Ni2AgIn2 (P4/mbm) by r2SCAN → formation energy per atom -0.1 eV per atom
CuDyEuS₃ (Pnma, #62) by r2SCAN → formation energy per atom -1.9 eV per atom
AlCu₂Ti₃ (P4/mmm, #123) by r2SCAN → formation energy per atom -0.2 eV per atom
Ga₂Sr₃GeSi (Imm2, #44) by r2SCAN → formation energy per atom -0.6 eV per atom
Al₃PtNiCoZr₃ (P6̄, #174) by r2SCAN → formation energy per atom -0.8 eV per atom
Rb₄Te₂S₅ (Cm, #8) by r²SCAN+rVV10 → formation energy per atom -0.9 eV per atom
Pd₂SmGe₂ (I4/mmm, #139) by r2SCAN → formation energy per atom -0.9 eV per atom
Ti2Pd9Ge (P4/mmm) by r2SCAN → formation energy per atom -0.6 eV per atom
CoK₅PoO₂ (P4/mmm, #123) by r²SCAN+rVV10 → formation energy per atom -1.2 eV per atom
WLaN₃ (C2/c, #15) by r2SCAN → formation energy per atom -1.2 eV per atom
La2ScSn2 (P4/mbm) by r2SCAN → formation energy per atom -0.8 eV per atom
Sc₃₉N₃₄ (P3̄m1, #164) by r2SCAN → formation energy per atom -2.0 eV per atom
C₁₅H₁₁NOS₂ (P1̄, #2) by r²SCAN+rVV10 → formation energy per atom 0.0 eV per atom
UGaI₆ (C2/m, #12) by r²SCAN+rVV10 → formation energy per atom -0.8 eV per atom
IrRh₅Y₆ (Cmmm, #65) by r2SCAN → formation energy per atom -0.9 eV per atom
La₈Sb₄AsSe₃ (R3̄m, #166) by r²SCAN+rVV10 → formation energy per atom -1.9 eV per atom
GaPd₇P₂Te₂ (I4/mmm, #139) by r2SCAN → formation energy per atom -0.5 eV per atom
Ni₃TeO₆ (P2₁/c, #14) by r²SCAN+U → formation energy per atom -1.2 eV per atom; vs experiment: Ni3TeO6 (R3): formation enthalpy = -1265 kJ/mol, or -1.311 eV/atom (powder, 298 K, transpiration vapour pressure)
LiHAt (C2/m, #12) by r²SCAN+rVV10 → formation energy per atom -0.7 eV per atom
TiCeLiO₄ (P4/nmm, #129) by r²SCAN+U → formation energy per atom -3.3 eV per atom
Nb2Cr3Fe (R-3m) by r2SCAN → formation energy per atom 0.1 eV per atom
Pt₂Pd₇Sr₃ (R3̄m, #166) by r2SCAN → formation energy per atom -0.5 eV per atom
Sr2Fe2Si2C (C2/m) by r2SCAN → formation energy per atom -0.2 eV per atom
Sn₂CaSrTe₄ (P2/m, #10) by r²SCAN+rVV10 → formation energy per atom -1.1 eV per atom